First-principles data

Al1 Ga1 Te5 [I4̄] by r2SCAN -> static εr 20.3
As1 O3 Y1 [R3m] by r2SCAN -> volumetric mass density 4.047 g/cm^3, average distance from each atom to its closest neighbor 1.875 Å, a-axis length 6.092 Å, lattice parameter c 8.113 Å, average of the 6 shortest interatomic distances from the Y site 2.293 Å
Al2 B1 Ga2 P5 [R3m] by optB88-vdW -> theoretical energy band gap 0.98 eV
In3GaAlP5 [R3m], on the lattice of In3GaAlAs5 by HSE06 -> theoretical smallest direct gap 1.075 eV
Co3 Ga3 Hf1 Ni3 Zr2 [Imm2] by PBEsol -> volume 13.5 Å3/atom
YMnFeSi2 [I-4m2] by HSE06 -> theoretical energy band gap 0.00 eV
Mo4 N2 P1 Sn1 [P6̄m2], on the lattice of Ti4SnPN2 by HSE06 -> theoretical energy band gap 0.00 eV
silver zinc tin sulfide [I4̄2m], +1.5% biaxial strain in the (001) plane by HSE06 -> (001) out-of-plane strain -1.828 %
RuO2 [P42/mnm], -1.5% biaxial strain in the (110) plane by GFN1-xTB (tight binding) -> lowest zone-center optical phonon frequency (negative if imaginary) 158.1 cm-1
chalcopyrite silver indium telluride, at 2 GPa by PBEsol (remark: without LO-TO splitting) -> ω_max(Γ) 177 cm-1; vs observed: AgInTe2 (I-42d) at ambient pressure: highest zone-centre phonon = 168 cm⁻¹ (far-infrared reflectivity)
ScCo4Zn [F-43m], +4.5% uniaxial strain along [111], other dimensions held by r2SCAN (remark: without LO-TO splitting) -> ω_max(Γ) 330 cm-1
Ta2SiC [R-3m] by PET-MAD-S 1.6 (machine-learned potential) (remark: doubtful: the cell is unstable against strain in DFT) -> compression modulus 207 GPa
Au1 Bi1 Cs1 Rb1 [Ama2] by PBEsol -> GH 4.84 GPa, E_Hill 12.95 GPa, polycrystalline Poisson's ratio ν (Hill average) 0.339, longitudinal wave speed cL in a polycrystal 1.759 km s⁻¹, shear sound speed (polycrystalline) 0.868 km s⁻¹
CsLuO2 [P63/mmc] by LDA (remark: doubtful: it includes the strain energy of another functional's geometry) -> formation enthalpy -2.94 eV atom⁻¹
C2 Cr4 Ge1 La2 Si3 [I4mm] by LDA+SOC -> average DOS within approximately ±0.4 eV of the Fermi level 0.914 states/eV per atom, maximum site-projected spin moment 0.152 μ_B, maximum absolute site-resolved orbital moment m_orb 0.001 μ_B
As1 Mg2 O6 Sb1 [Cmcm] by MACE-MPA-0 (machine-learned potential) -> formation enthalpy -2.08 eV atom⁻¹